DFT results

formula & symmetry & method & result & measured \\
\hline
C4H14Br2N2 & P21/c & r²SCAN+rVV10 & atomic volume 9.9 Å³ per atom & volume 10.26 Å³/atom (293 K, diffraction) \\
ScFeF6 & Fm-3m & r²SCAN+U & NN Fe–F separation 1.93 Å; NN Sc–F separation 2.01 Å & - \\
CoFeZr2 & P4/mmm & r²SCAN & electric field gradient V_zz at Zr 1.01 ×10²¹ V/m²; EFG asymmetry (Zr) 0.56; modulus of the zirconium nuclear quadrupole coupling e²Qq/h 4.29 MHz; position of the highest-frequency peak in the zirconium NQR spectrum 1.22 MHz; electric field gradient V_zz at Fe -0.52 ×10²¹ V/m²; EFG asymmetry (Fe) 0.00 & - \\
Ta3Bi7O18 & P1 & r²SCAN & 24 component of the elastic stiffness tensor in Voigt notation 0.5 GPa; 25 component of the elastic stiffness tensor in Voigt notation 19.4 GPa; 26 component of the elastic stiffness tensor in Voigt notation -1.3 GPa; 34 component of the elastic stiffness tensor in Voigt notation 4.4 GPa; 35 component of the elastic stiffness tensor in Voigt notation 30.7 GPa; 36 component of the elastic stiffness tensor in Voigt notation 0.0 GPa & - \\
IrFeMnGe & Pmn21 & r²SCAN & plasma energy ħω_p 2.57 eV; rms Fermi velocity ⟨v_F²⟩^(1/2) 2.51 ×10⁵ m/s; resistivity–mean free path product (ρλ) 20.7 ×10⁻¹⁶ Ω m²; lowest Drude plasma frequency 2.37 eV; maximum plasma frequency 2.89 eV; ρλ product along the best axis 16.7 ×10⁻¹⁶ Ω m² & - \\
Ti2Ca2BaH14 & I4/mmm & r²SCAN & modulus of the calcium nuclear quadrupole coupling e²Qq/h 0.269 MHz; position of the highest-frequency peak in the calcium NQR spectrum 0.058 MHz; electric field gradient V_zz at Ti -3.23 ×10²¹ V/m²; EFG asymmetry (Ti) 0.00; modulus of the titanium nuclear quadrupole coupling e²Qq/h 19.3 MHz; position of the highest-frequency peak in the titanium NQR spectrum 4.13 MHz & - \\
WHfCaO6 & P-31c & HSE06 & calculated energy gap 4.99 eV & - \\
BiInBa2O & P21/m & r²SCAN+rVV10 & 11 component of the elastic stiffness tensor in Voigt notation 57.0 GPa; 12 component of the elastic stiffness tensor in Voigt notation 16.9 GPa; 13 component of the elastic stiffness tensor in Voigt notation 19.3 GPa; 22 component of the elastic stiffness tensor in Voigt notation 72.0 GPa; 23 component of the elastic stiffness tensor in Voigt notation 33.4 GPa; 33 component of the elastic stiffness tensor in Voigt notation 48.5 GPa & - \\